First-principles data

crystal	symmetry	functional	volume [Å³ per atom]	measured
cubic TaP	Fm-3m	r²SCAN	16	-
cubic Cs3NbS4	I-43m	r²SCAN+rVV10	36	-
monoclinic BaHS(BH4)	Cm	r²SCAN+rVV10	13	-
cubic NiSeS	P213	r²SCAN	17	-
tetragonal CuAlP4	P41	r²SCAN	19	-
orthorhombic Na3AgS2	Ibam	r²SCAN+rVV10	23	volume 23.06 Å³/atom (diffraction)
tetragonal Ti3O5F2	I-4m2	vdW-DF3-opt2	12	-
orthorhombic CdTi2O5	Cmcm	r²SCAN+rVV10	12	-